Compound; Symmetry; System; Functional; Remark; Result; observed
tetragonal Pt6MoAl; P4/mmm; -; PET-OMAD-S (machine-learned potential); -; minimum optical phonon frequency ω_min at the Γ point (imaginary modes negative) 83.09 cm^-1; -
CoSbS; Pca21; -; PET-OMat-S+D3(BJ) (machine-learned potential); -; average volume per atom 16.1 A^3/atom; CoSbS (Pmn21): volume 17.15 Å³/atom (diffraction)
monoclinic Tl2Li2STe3; C2; -1% (001) biaxial strain; r2SCAN meta-GGA; -; minimum optical phonon frequency ω_min at the Γ point (imaginary modes negative) 38.84 cm^-1; -
2H-NbSe2; -; +4.5% [1-100]/[0001] shear strain; vdW-DF-cx; -; "density of states N(E) averaged over approximately EF ± 0.2 eV 0.987 states/eV per atom; energy difference ΔE with respect to the unstrained lattice 0.756 meV per atom; shearing stress (τ) 0.282 GPa"; -
tetragonal Al2GaInN4; P-42m; +2% (001) biaxial strain; PET-OMat-S (machine-learned potential); -; average volume per atom 12.4 A^3/atom; -
tetragonal Au2Ta; I4/mmm; -; r2SCAN meta-GGA; -; ΔEf 0.04 eV/atom; -
PF5; P63/mmc; at 1 GPa; r2SCAN+D3(BJ); -; calculated energy band gap 8.63 eV; -
tetragonal MnLaBaO4; I4mm; -; MACE-MPA-0 (machine-learned potential); -; "C44 53.29 GPa; Poisson's ratio νH in the Hill approximation 0.276; aggregate compressional wave velocity VP 4.845 km/s; aggregate shear-wave velocity VS 2.694 km/s; θD^el 361.6 K"; -
CaScCu2Ge2; P-3m1; -; SevenNet-0 (machine-learned potential); -; "VRH shear modulus G 29.08 GPa; E_Hill 77.26 GPa; C11 140.6 GPa; C12 71.19 GPa; C13 47.30 GPa; C33 90.30 GPa"; -
tetragonal AlGa2P3; I-4m2; +0.75% (001) biaxial strain; PET-OMat-S (machine-learned potential); -; "mean κ_lat (T = 300 K) 39.70 W m-1 K-1; κ_lat ⊥ c at room temperature 43.69 W m-1 K-1; average lattice thermal conductivity of the isotopically pure crystal at room temperature 40.80 W m-1 K-1"; -
tetragonal InCuNi2; I4/mmm; -; r2SCAN+rVV10; -; ΔEf -0.07 eV/atom; -
K4Rb2Au4BrCl; I-4m2; -; DFT (PBEsol); doubtful: the gap is so narrow that the bands may be inverted; electron effective mass m* 0.32 mₑ; -